| Crystal | Symmetry | System | Method | Remark | Result | experiment |
|---|---|---|---|---|---|---|
| MgAl2SeS2Te | P1 | - | TASK | doubtful | hole effective mass (harmonic mean over directions) 1.123 m0 | - |
| LaPtNiZn | R3m | - | DFT (PBEsol) | - | basal-plane resistivity scaling figure of merit (ρ$_{0λ}$) 12.91 10⁻¹⁶ Ω m²; ρλ along the c-axis 22.38 10⁻¹⁶ Ω m² | - |
| CsIrSe$_2$ | P6$_3$/mmc | - | DFT (r2SCAN) | - | calculated density 7.880 g/cm3; nearest-neighbor distance averaged over all atoms 2.782 Å; a-axis length 3.925 Å; length of lattice vector c 15.26 Å; Se-site bond length averaged over the 3 nearest neighbours 2.546 Å | - |
| Pb$_2$BiNbO$_6$ | C2/m | - | DFT (PBEsol) | - | hole effective mass (harmonic mean over directions) 0.485 m0; Hill shear modulus 33.22 GPa; aggregate Young's modulus Y (VRH) 91.48 GPa; Poisson's ratio (Voigt–Reuss–Hill average) 0.377; longitudinal sound speed in the polycrystalline material 4.298 km s⁻¹ | - |
| r-BN | R3m | -1.5% uniaxial strain along [11-20] | TPSSh | - | calculated minimum direct band gap 5.709 eV | BN (hexagonal (layered), P63/mmc): smallest direct gap = 6.42 eV (film, 300 K, photocurrent excitation spectroscopy) |
| TaNb$_5$S$_6$ | P$\bar{3}$1m | +2% biaxial strain in the (0001) plane | MACE-MPA-0 (machine-learned potential) | - | average volume per atom 16.1 Å³ per atom | - |
| GaAl$_5$N$_6$ | P3m1 | - | optB86b-vdW | - | calculated band-gap energy 2.93 eV | - |
| RbKHgTe | F$\bar{4}$3m | - | rMS-RPBEl | - | hole effective mass (harmonic mean over directions) 0.864 m0 | - |
| 2H-tungsten telluride | P6$_3$/mmc | +0.8% uniaxial strain along [0001] | rVV10 | - | E$_{strain}$ 0.245 meV/atom; longitudinal stress in uniaxial tension (+) or compression (−) 0.373 GPa | - |
| Sc2Se | P-3m1 | - | MS-PBEl | - | formation energy -1.04 eV atom⁻¹ | - |
| BaCa2I6 | R-3m | on the lattice of BaPb2I6 | r2SCAN+rVV10 | - | nearest-neighbor distance averaged over all atoms 3.262 Å; Ca-site bond length averaged over the 6 nearest neighbours 3.193 Å | - |
| Ag$_2$RuBr$_6$ | R$\bar{3}$ | - | r2SCAN+rVV10 | - | a-axis length 6.834 Å; length of lattice vector c 17.34 Å; calculated density 5.657 g/cm3; nearest-neighbor distance averaged over all atoms 2.559 Å | - |
| NiCu$_4$ | I4/m | -1.2% biaxial strain in the (001) plane | DFT (PBEsol) | - | lowest zone-center optical phonon frequency (negative if imaginary) 174.9 cm⁻¹ | - |
| CaTc$_2$O$_8$ | P$\bar{3}$m1 | - | DFT-LDA | - | lowest zone-center optical phonon frequency (negative if imaginary) 49.42 cm⁻¹ | - |
| KSiO$_2$H | Cmcm | - | SevenNet-0 (machine-learned potential) | doubtful: it relaxed to a cell whose proportions differ from the given one's by over 8% | lowest zone-center optical phonon frequency (negative if imaginary) -102.2 cm⁻¹ | - |
| SnVAsO$_6$ | P312 | - | hybrid DFT (HSE06) | not the ground state | magnetic moment 0.22 μ_B/atom | - |
| MnHfF$_6$ | R$\bar{3}$ | - | DFT (r2SCAN) | - | largest on-site spin moment 4.449 Bohr magnetons | - |
| PbSi$_4$C$_5$ | I$\bar{4}$ | - | HLE17 | - | calculated band-gap energy 2.66 eV | - |
| ferroelectric LN | R3c | - | DFT-LDA | doubtful: it includes the strain energy of another functional's geometry | formation energy -2.91 eV atom⁻¹ | formation enthalpy = -1342 kJ/mol, or -2.782 eV/atom (rhombohedral, powder, 298 K, oxide melt solution calorimetry with thermochemical cycle) |
| Ca$_4$Bi$_2$O | I4/mmm | +4.5% shear strain between [100] and [001] | DFT (r2SCAN) | - | lowest zone-center optical phonon frequency (negative if imaginary) 53.86 cm⁻¹ | - |
| Co$_2$HfGa | P4/mmm | -1.5% biaxial strain in the (001) plane | MACE-MPA-0 (machine-learned potential) | - | lowest zone-center optical phonon frequency (negative if imaginary) 104.7 cm⁻¹ | - |
| B$_2$Al$_2$NAsP$_2$ | C2 | - | MS1 | - | CBM effective mass 0.29 m0 | - |
| tungsten(IV) selenide (WSe$_2$) | R$\bar{3}$m | - | r2SCAN+rVV10 | - | average volume per atom 20.4 Å³ per atom | WSe2 (P63/mmc): volume = 20.15 Å³/atom (diffraction) |
| CoIn$_2$ | I4/mcm | - | SevenNet-0 (machine-learned potential) | - | lowest zone-center optical phonon frequency (negative if imaginary) 44.42 cm⁻¹ | - |
| Sc2RuPd | P4/mmm | - | hybrid DFT (HSE06) | - | formation energy -1.01 eV atom⁻¹ | - |
| Fr$_2$CuAgTiS$_4$ | C222 | -1% uniaxial strain along [010] | DFT (r2SCAN) | - | longest S–X distance (X = first-shell neighbor) 2.586 Å | - |
| tellurium (Te) | R$\bar{3}$ | at 1.5 GPa | DFT (PBEsol) | - | average volume per atom 31.1 Å³ per atom | Te (P3121) at ambient pressure: volume = 34.00 Å³/atom (diffraction) |
| AgNCO | P2$_1$/m | - | MGGAC | - | calculated minimum direct band gap 3.537 eV | - |
| Zr4NiSi | I422 | - | vdW-DF3-opt2 | - | electronic DOS in a window of about ±0.2 eV centered on the Fermi energy 1.123 states/eV per atom | - |
| TaW$_2$Ru | C2/m | - | hybrid DFT (HSE06) | without LO-TO splitting | highest-frequency Γ mode without LO–TO splitting 236 cm⁻¹ | - |
| Mg$_2$Be$_3$S$_4$Se | Imm2 | - | DFT (PBEsol) | - | ε(0) 7.9 | - |
| ScCuSnS$_3$ | Ama2 | - | DFT (r2SCAN) | - | calculated minimum direct band gap 1.402 eV | - |